{"compound": "NaCo3CrS5", "space_group": "R3m", "method": "r2SCAN", "ρ_calc [g/cm³]": 3.81, "E_hull (compound itself excluded from the hull) [meV per atom]": 30, "cohesive energy (E_coh) [eV/atom]": 4.13}
{"compound": "hexagonal GaLi", "space_group": "P6₃/mmc", "method": "r2SCAN", "average volume per atom [Å3/atom]": 17, "experiment": "GaLi (Fd-3m): volume 14.54 Å³/atom (diffraction)"}
{"compound": "LuPaPt2", "space_group": "P21/m", "method": "r2SCAN", "ρ_calc [g/cm³]": 15.37, "E_hull (compound itself excluded from the hull) [meV per atom]": 25, "cohesive energy (E_coh) [eV/atom]": 6.73, "density of states at the Fermi level [per eV per atom]": 0.90}
{"compound": "monoclinic VMnCuO₅", "space_group": "C2/c", "method": "r2SCAN", "largest atom-resolved magnetic moment [μ_B]": 3.19, "magnetization [T]": 0.38, "magnitude of the spin polarization at the Fermi level [%]": 100, "ferromagnetic stabilization energy relative to the lowest competing magnetic order [meV per magnetic atom]": -32.7}